Computed values

WC gives InLi2BS4 [I-4, no. 82] a theoretical band gap of 2.9 eV. HSE06 hybrid DFT gives iron gallium sulfide (Fe2Ga2S5) [P-3m1, no. 164] (remark: not the ground state) a theoretical band gap of 1.7 eV. HSE06 hybrid DFT gives GaAl2N3 [P-3m1] (at 8 GPa) a theoretical band gap of 4.6 eV. When GaAl2N3 (alloy, P63mc) is measured, the band gap is 4.87 eV (film, optical transmittance and reflectance). GW (G₀W₀@r2SCAN) predicts that ordered Hg0.4Cd0.6S [R3m, no. 160] has a theoretical band gap of 1.1 eV. HSE06 hybrid DFT predicts that tin molybdenum selenide (SnMoSe4) [Cm, no. 8] has a theoretical band gap of 0.0 eV. HSE06 hybrid DFT gives the Sr-Mg-Sc compound SrMg4Sc [F-43m, no. 216] (+1.6% uniaxial strain along [110]) a theoretical band gap of 0.0 eV. PBEsol+DMFT predicts that RhPt [P4/mmm] has a theoretical band gap of 0.0 eV. HISS gives the Sc-Ru-Ni-Zn compound ScRuNiZn [Pmmm, no. 47] a theoretical band gap of 0.0 eV.